Within PBE, lithium silver oxide (LiAg3O2) (Ibam) (+2.25% shear strain between [010] and [001]) is found to have a calculated band gap of 0.85 eV. titanium bismuth sulfide (TiBi2S6) (Fdd2) was studied in LDA (remark: doubtful: it relaxed to a cell whose proportions differ from the given one's by over 8%), where its calculated band gap equals 0.61 eV. scandium indium gallium oxide (ScInGa2O6) (P-3m1) was studied in HSE03, where its calculated band gap equals 3.27 eV. ordered ZrS1.5Te0.5 (P3m1) (-1.5% biaxial strain in the (0001) plane) was studied in PBE+D3(BJ), where its calculated band gap equals 0.00 eV. A sheet of WNbSSe3 was studied in PBEsol, where its calculated band gap equals 0.00 eV. Within PBE0@PBE, Mo2Se3Te (P3m1) (at 4 GPa) is found to have a calculated band gap of 1.51 eV. In experiments on Mo2Se3Te (alloy, P63/mmc), the optical gap is 1.42 eV (1 layer, photoluminescence peak). ordered Si0.5Ge0.5 (P-3m1) (+2.4% biaxial strain in the (0001) plane, other dimensions held) was studied in GFN1-xTB (tight binding), where its calculated band gap equals 0.27 eV. In the lab, Si0.5Ge0.5 (alloy, amorphous) shows an optical gap of 1.45 eV (film, hydrogenated a-Si,Ge:H, about 50 at.% Ge, glow discharge, Tauc plot). Al3As2Sb (P3m1) was studied in HSE06, where its calculated band gap equals 1.45 eV. GeBi3SbTe7 (P3m1) was studied in GW (G0W0 from PBE), where its calculated band gap equals 0.52 eV. Within rev-vdW-DF2, In2Te2S (R3m) is found to have a calculated band gap of 0.00 eV. rubidium silver oxide (RbAgO) (I4/mmm) (started as I-4) was studied in HSE06@PBE, where its calculated band gap equals 2.98 eV. pyrochlore KOs2O6 was studied in SCAN, where its calculated band gap equals 0.00 eV. When it is measured, the band gap is 0 eV (a metal, no gap). Sn2CO2 (I-4m2) was studied in PBE0, where its calculated band gap equals 1.91 eV. Y3TaO7 (Cmme) was studied in HSE06@PBE, where its calculated band gap equals 3.62 eV. MgB2H8 (P-3m1) was studied in rev-vdW-DF2, where its calculated band gap equals 4.70 eV. Al2GaP2As (P3m1) was studied in HSE06@PBE, where its calculated band gap equals 1.87 eV. Within GW (G0W0 from PBE), gallium phosphide (GaP) is found to have a calculated band gap of 2.06 eV. In the lab, it shows a band gap of 2.27 eV (zincblende, 300 K). Within HSE06, magnesium oxide (MgO) is found to have a calculated band gap of 6.20 eV. Experiment gives MgO (Fm-3m) a band gap of 8.0 eV (NaCl type). Within RPBE, ZrHf3O8 (Pmm2) is found to have a calculated band gap of 4.67 eV. CoZnOS (P3m1) (+2.4% biaxial strain in the (0001) plane) was studied in PBEsol, where its calculated band gap equals 0.00 eV. Within PBEsol, barium zirconium titanium oxide (Ba2ZrTiO6) (P4/mmm) is found to have a calculated band gap of 1.86 eV. Experiment gives Ba2ZrTiO6 (alloy, Pm-3m) a band gap of 3.3 eV (diffuse reflectance). tin zinc oxide (SnZnO2) (Pm) was studied in optB88-vdW+U, where its calculated band gap equals 0.29 eV. Within r2SCAN+D4, ordered GaP0.25As0.75 (R3m) (-0.5% biaxial strain in the (0001) plane) is found to have a calculated band gap of 0.93 eV. In the lab, GaP0.25As0.75 (alloy, F-43m) shows a band gap of 1.72 eV (film, photoluminescence). ordered Al0.25In0.75P (P-43m) (on the lattice of AlIn3As4) was studied in PBEsol, where its calculated band gap equals 0.38 eV. Experimentally, Al0.25In0.75P (alloy, P63mc) has a band gap of 2.05 eV (nanostructure, 300 K, cathodoluminescence). Within PBEsol, indium gallium aluminum arsenide (InGa2Al3As6) (Cm) is found to have a calculated band gap of 0.87 eV. HfZrTiN3 (P-3m1) (P-3m1 order with 0% unlike pairs) was studied in PBEsol, where its calculated band gap equals 0.00 eV. Cd2AsI (R3m) (on the lattice of Cd2AsBr) was studied in r2SCAN+D3(BJ), where its calculated band gap equals 0.30 eV. Cd4SSeTe2 (Cm) was studied in PBEsol (remark: doubtful: the gap is so narrow that the bands may be crossed or inverted), where its calculated band gap equals 0.08 eV. Within r2SCAN, rammelsbergite (nickel diarsenide) (-0.8% biaxial strain in the (001) plane) is found to have a calculated band gap of 0.00 eV. When unstrained NiAs2 (β, rammelsbergite, marcasite type, Pnnm) is measured, the band gap is 0.05 eV (ceramic, thermal gap, approximate, from data at 400-500 K, resistivity vs temperature). Within r2SCAN, Sc2In3B3N8 (Pm) is found to have a calculated band gap of 1.23 eV. vanadium niobium carbide (VNbC2) (P4/mmm) was studied in r2SCAN, where its calculated band gap equals 0.00 eV. ordered Ga0.25Al0.75As (Amm2) (+1.2% biaxial strain in the (100) plane) was studied in PBEsol, where its calculated band gap equals 0.92 eV. Experiment gives unstrained Ga0.25Al0.75As (alloy, F-43m) a band gap of 2.0 eV (300 K, indirect, Schottky barrier photoresponse).